Simulation summary

| compound | symmetry | system | method | remark | result | expt. |
|---|---|---|---|---|---|---|
| Cd3STe2 | No. 44 | (001) in-plane biaxial strain of -2% | SOGGA | - | volume 30.0 Å³/atom | - |
| CH3GeNO | No. 62 | - | r2SCAN+D3(BJ) | - | lattice constant a 7.858 Å; lattice constant b 6.474 Å; lattice constant c 6.885 Å; density 2.231 g/cm³; mean distance to the nearest neighbour 1.371 Å | a = 8.01, b = 6.67, c = 6.97 Å (single crystal, 178 K, single-crystal X-ray diffraction, on the paper's own axes) |
| TiCo4Al5 | P4/mmm | - | DFT (LDA) | - | calculated band gap 0.00 eV | - |
| SrCa2Cu9 | No. 166 | - | PET-OMat-S (machine-learned potential) | - | volume 16.7 Å³/atom | - |
| Ag2CuInS4 | No. 121 | - | DFT-PBEsol | - | volume 21.3 Å³/atom | - |
| Y4FeRuCo2 | No. 6 | - | PBEsol+DMFT | - | largest lasting moment of a d shell in the paramagnet 0.942 μB; largest instantaneous moment of a d shell 1.992 μB; mass enhancement of the quasiparticles 1.691 | - |
| Ni3Sn | No. 194 | uniaxially strained by +2% along [0001] | DFT-r2SCAN | - | volume 12.7 Å³/atom | unstrained Ni3Sn (P63/mmc): volume 12.89 Å³/atom (diffraction) |
| C20H8S2 | No. 14 | P = 4 GPa | r2SCAN+D3(BJ) | - | volume 8.9 Å³/atom | C20H8S2 (P21/c) at ambient pressure: volume 10.75 Å³/atom (173 K, diffraction) |
| Nb5Mo4 | P-3m1 | - | DFT-r2SCAN | - | bulk modulus 217 GPa | - |
| InGa2 | I4/mmm | +2% biaxial strain in the (001) plane | LDA (VWN) | - | density of states within about 0.2 eV of the Fermi level 0.423 states/eV per atom; mean Fermi velocity 13.03 10⁵ m/s | - |
| Pd2AgSn | No. 47 | - | DFT-r2SCAN | - | density of states within about 0.4 eV of the Fermi level 0.463 states/eV per atom | - |
| LiO2Cl | Cmcm | - | DFT-PBEsol | - | energy of formation -0.79 eV/atom | - |
| ZrAuSn | No. 194 | - | DFT-r2SCAN | - | density 10.97 g/cm³; mean distance to the nearest neighbour 2.862 Å; lattice constant a 4.703 Å; lattice constant c 6.430 Å; shortest distance from Au to another atom 2.716 Å | - |
| Cs2MgClI3 | No. 71 | - | DFT-PBEsol | - | lowest optical phonon at the zone centre (negative if imaginary) 24.55 cm⁻¹ | - |
| Ga4TeSeS2 | - | free-standing 2D crystal, uniaxial strain εxx = +0.75%, x ∥ shortest lattice vector | DFT-PBEsol | doubtful | ionization energy 5.66 eV | - |
| GaAl3BN5 | R3m | - | DFT-r2SCAN | - | calculated smallest direct gap 3.655 eV | - |